Simulation summary

## hexagonal CrBSe₃ (P6₃/m)
PBE results
density: 4.97 g/cm³
energy above competing phases: 113 meV/atom
cohesive energy: 3.88 eV/atom

## MgSO4 (P3121)
evGW0 results
computed band gap: 10.09 eV

## spinel ZnFe2O4 (Fd-3m), bands: r2scan
constrained RPA (on r²SCAN's bands without spin) results
repulsion U in the frontier d bands by constrained RPA: 4.3 eV
Hund's coupling J in the frontier d bands by constrained RPA: 0.51 eV
ratio U/W of the frontier d bands by constrained RPA: 1.12
ratio of the cost of moving an electron between two ions to its orbitals' spread by hopping: 2.66

## tetragonal CsRbAgF₆ (I4̄m2)
r²SCANh results
computed band gap: 1.65 eV

## hexagonal Rb₂PaTaSe₆ (P6₃mc)
r²SCAN results
formation energy: -1.34 eV/atom

## Cs2HgI4 (Fd-3m)
r²SCAN+rVV10 results
volume: 53.6 Å³/atom
measured: Cs2HgI4 (P21): volume 50.80 Å³/atom (diffraction)

## LiCr2Te4 (C2/m)
PBE results
largest atomic moment: 2.89 μB
magnetisation: 0.36 T
size of the spin polarisation at Fermi level: 45 %
lead of parallel spins over the best other order: 10 meV per magnetic atom

## phenacite (Be₂SiO₄)
diffusion Monte Carlo on cohesion (with LDA's fixed nodes) results
cohesive energy by diffusion Monte Carlo: 6.31 eV per atom

## FePO4 (I-4)
r²SCAN results
computed band gap: 2.67 eV

## cubic KSnBr₃ (P2₁3)
r²SCAN results
density: 3.31 g/cm³
energy above competing phases: 20 meV/atom
cohesive energy: 2.91 eV/atom

## orthorhombic NiS₂ (Pnnm)
r²SCAN results
density: 4.35 g/cm³
energy above competing phases: 8 meV/atom
cohesive energy: 3.94 eV/atom
measured: NiS2 (vaesite, pyrite type, Pa-3): density 4.45 g/cm³ (X-ray density from cell)

## trigonal Ni₈Fe₃S₁₂ (P3̄1m)
r²SCAN results
net magnetic moment: 0.26 μB/atom

## SrInGaO4 (Pnma), compare: mixture
PBEsol results
volume in PBEsol: 14.87 Å³ per atom
formation energy in PBEsol: -2.161 eV per atom

## K2NiF4-type Sr₂VO₄
r²SCAN results
shear modulus: 79 GPa
Young's modulus: 200 GPa

## tetragonal NaPd₄P₂ (P4₂/mnm)
PBEsol results
formation energy: -0.55 eV/atom

## cubic SrEuAuAs (F4̄3m)
PBE results
largest atomic moment: 6.82 μB
magnetisation: 0.76 T
size of the spin polarisation at Fermi level: 85 %
lead of parallel spins over the best other order: 9 meV per magnetic atom